Simulation summary

MACE-MPA-0 (machine-learned potential) predicts that ZrHfSrBaO6 [F-43m] has an E_form of -3.44 eV atom⁻¹.
PBE predicts that Mn substituting for Ti in TiTaO4 [I41md] (25% Mn) (remark: doubtful) has a density of states N(E) averaged over approximately E_F ± 0.4 eV of 0.293 states/eV per atom and a spin polarization around the Fermi energy of 56.56 %.
PET-OMAD-S (machine-learned potential) gives PbSnSi3Ge5 [Cm] an E_form of 0.11 eV atom⁻¹.
PBEsol predicts that the P_Si defect in diamond cubic Si (substituted fraction x = 1/32) has a ΔE_sub of 0.12 eV.
HSE06@PBE gives m-ZrLi2O3 a calculated E_gap of 5.86 eV. Experiment gives it a smallest direct gap of 5.5 eV (powder, UV-vis diffuse reflectance).
WC predicts that a neutral As-on-P antisite (site 5 of 5) in B6P5As [Cm] (36-atom cell) has a calculated largest gap near E_F of 1.067 eV and a calculated occupied-unoccupied gap of 1.067 eV.
PBEsol+D3(BJ)-ATM predicts that the Al4GaPAs4(11-20) surface [R3m] (t_film = 4.0 Å) has a specific surface energy of 0.89 J/m^2.
PW91 gives BaCa2PbO [P4/mmm] a calculated E_gap of 0.00 eV.
r2SCAN+D3(BJ) predicts that Bi2Sb2SeTe5 [Pm] has an avg. interlayer spacing of 10.28 Å.
HSE06@PBE gives a sheet of Sb4SeTe5 a calculated largest gap near E_F of 0.905 eV and a calculated occupied-unoccupied gap of 0.905 eV.
Stillinger-Weber (force field) gives ZnCd2SeTe2 [Imm2] a lowest Γ-point phonon frequency excluding acoustic modes (imaginary reported as negative) of 65.75 cm-1.
PBE predicts that the CrMoSiGe(001) surface [P21] (t_film = 14.5 Å) has a spin polarization around the Fermi energy of 15.11 % and a maximum site-projected spin moment of 1.907 Bohr magnetons.
SevenNet-l3i5 (machine-learned potential) predicts that MgCaSr2C4O12 [Pm] has an isotropic aggregate V_S of 2.735 km/s and a Debye temperature from elastic constants of 397.5 K.
HSE06@PBE predicts that MgZnO2 [Cm] has a calculated E_gap of 3.84 eV. When Mg0.5Zn0.5O (alloy) is measured, the band gap is 4.5 eV (film, metastable solid solution).
LAK gives the MgSiO3(100) surface [C2/m] (t_film = 12.6 Å) an ionisation energy of 8.13 eV.
optB88-vdW gives the neutral Si_C defect (4-fold site) in WSiC2 [R3m] (28-atom supercell) a density of states N(E) averaged over approximately E_F ± 0.4 eV of 0.442 states/eV per atom.